Simulation summary

Crystal, Symmetry, Case, Method, Remark, Index of refraction, Birefringence Δn, measured
scheelite-type BaWO4, I41/a, on the r2SCAN+D4 structure, r2SCAN, "of the electrons alone, at long wavelengths", 1.81, 3.86e-05, "refractive index 1.84 (tetragonal, at 1064 nm)"
fergusonite LaNbO4, -, -, HSE06+D3, "of the electrons alone, at long wavelengths", 2.06, 0.0958, "refractive index 2.087 (at 589 nm, least principal value)"
PbF2, Fm-3m, on the r2SCAN structure, "r2SCAN with spin-orbit coupling, by independent particles and with the shift to HSE06's gap, at 589 nm", -, 1.87, 0.000, "refractive index 1.7415 (cubic, single crystal, at 1000 nm)"
CdI2-type CoBr2, -, -, PBEsol+U, "of the electrons alone, at long wavelengths, on the crystal relaxed again in that, with a U of 3.32 eV on Co", 2.12, 0.346, -
LiCuVO4, Imma, -, HSEsol, "of the electrons alone, at long wavelengths", 2.06, 0.214, -
BiMg2VO6, Pnma, -, PBEsol, "of the electrons alone, at long wavelengths", 2.03, 0.151, -
rock-salt SrSe, Fm-3m, on the r2SCAN+rVV10 structure, "r2SCAN+rVV10 with independent particles and HSE06's gap, at long wavelengths", -, 2.17, 0.000, refractive index 2.22 (at 589 nm)
wulfenite (PbMoO4), I4_1/a, -, PBE+U, "of the electrons alone, at long wavelengths", 2.25, 0.0909, "refractive index 2.26 (scheelite, single crystal, 298 K), size of the birefringence 0.122 (wulfenite, at 589 nm)"
cubic BaF2, -, on the r2SCAN structure, "r2SCAN with spin-orbit coupling, by independent particles and with the shift to HSE06's gap, at 589 nm", -, 1.51, 0.000, refractive index 1.45
rock-salt YbS, -, -, HSEsol, "of the electrons alone, at long wavelengths", 2.66, 0.000, -
rock-salt RbBr, Fm-3m, -, BLYP, "of the electrons alone, at long wavelengths", 1.54, 0.000, "refractive index 1.553 (powder, at 589 nm, grain immersion in white light)"
Ag2Mo2O7, P-1, -, PBE0, "it relaxed far from the starting structure; of the electrons alone, at long wavelengths", 2.05, 0.164, -
LiF, -, on the r2SCAN structure, "r2SCAN with independent particles and HSE06's gap, at long wavelengths", -, 1.39, 0.000, "refractive index 1.392 (single crystal, average index)"
holmium orthoferrite (HoFeO3), -, -, HSEsol, "of the electrons alone, at long wavelengths", 2.25, 0.0546, "size of the birefringence 0.042 (orthorhombic perovskite, at 633 nm)"
Zn2Te3O8, C2/c, -, r2SCANh, "of the electrons alone, at long wavelengths", 1.96, 0.231, -
rock-salt LiBr, -, -, r2SCAN0, "of the electrons alone, at long wavelengths", 1.77, 0.000, "refractive index 1.784 (cubic, at 589 nm)"
cubic CoO, Fm-3m, on the r2SCAN+U structure, "r2SCAN+U with independent particles and HSE06's gap, at 589 nm", -, 2.21, 0.0251, refractive index 2.3 (at 589 nm)
stibnite Sb2S3, -, -, revPBE+D3, "of the electrons alone, at long wavelengths", 4.02, 0.744, "refractive index 4.46 (stibnite, at 589.3 nm, 293 K), size of the birefringence 0.22 (stibnite, single crystal, at 656 nm, difference of two measured principal indices)"
spinel Na2WO4, -, -, HSE06+D3, "of the electrons alone, at long wavelengths", 1.64, 0.000, "refractive index 1.679 (powder, at 589 nm, grain immersion)"
wurtzite ZnS, P6_3mc, on the r2SCAN+D4 structure, r2SCAN, "of the electrons alone, at long wavelengths", 2.32, 0.0238, "ZnS (sphalerite, F-43m): refractive index 2.37 (at 589 nm, mineral); ZnS (wurtzite, P63mc): size of the birefringence 0.004 (single crystal, at 1400 nm)"
orthorhombic CuGeO3, Pmma, -, LDA, "of the electrons alone, at long wavelengths", 2.77, 1.32, -
CsCl-type TlBr, -, -, r2SCAN, "of the electrons alone, at long wavelengths", 2.33, 0.000, refractive index 2.35 (at 5000 nm)
orthorhombic SmAlO3, -, -, r2SCAN+D3, "of the electrons alone, at long wavelengths", 2.02, 0.0415, -
BGO (Bi4Ge3O12), -, on the r2SCAN+D4 structure, r2SCAN, "of the electrons alone, at long wavelengths", 2.06, 0.000, refractive index 2.15 (undoped)